Calculated properties

[PBE+D3(BJ)] PtPI (P3m1), sheet, 2 layers: cleaving energy = 0.81 J/m2
[r2SCAN+rVV10] AlInY4N6 (P3m1), In_Y^{0} (site 4 of 4), pure-element reservoirs, 36-atom supercell (remark: doubtful: it includes the strain energy of another functional's geometry): energy of formation = 3.90 eV
[DFT (PBE)] SnTiS4 (P2/m), S_Sn^{0}, 24-atom simulation cell: N(E) within ~0.4 eV of EF = 0.131 states/eV per atom
[SCAN] TiSiO4 (Pmn21), As_O (next to 1 Si and 2 Ti), dopant: As, 12.5%: calculated E_gap (HOMO-LUMO) = 0.000 eV
[AM05] tetragonal WSi2(110) slab, t_film = 4.5 Å: N(E) within ~0.2 eV of EF = 0.678 states/eV per atom
[DFT (PBEsol)] LaCsSi4 (C2221): a-axis length = 9.245 Å, length of lattice vector b = 9.623 Å, cell length c = 6.431 Å
[DFT (PBEsol)] Al2Ru (P4/mmm): a-axis length = 4.180 Å, cell length c = 2.839 Å
[PW91] In3P2Sb(100) slab (I-4m2), t_film = 8.6 Å (remark: doubtful: it includes the strain energy of another functional's geometry): E_surf = 0.44 J/m2
[DFT (PBE)] Y2Cl3(010) slab (C2/m), t_film = 5.8 Å (remark: doubtful: the gap is so narrow that the bands may be crossed or inverted): calculated minimum vertical band gap = 0.033 eV; vs measured: Y2Cl3 (C2/m): optical gap = 1.14 eV (at room temperature, from optical reflectance, on a pressed powder)
[rev-vdW-DF2] SnPbO2 (P4/nmm): calculated minimum vertical band gap = 1.673 eV
[DFT (PBE)] GeSiO4 (Cmmm), neutral Ge-on-Si antisite, 24-atom cell, from the pure elements (remark: doubtful: it includes the strain energy of another functional's geometry): energy of formation = 3.16 eV
[DFT (PBEsol)] In3AlSc2N6 (P2/m) (remark: doubtful: the cell and its end members may not have kept one structure): alloy formation enthalpy from the P2/m parent compounds ScInN2 and AlInN2 = 18.33 meV/atom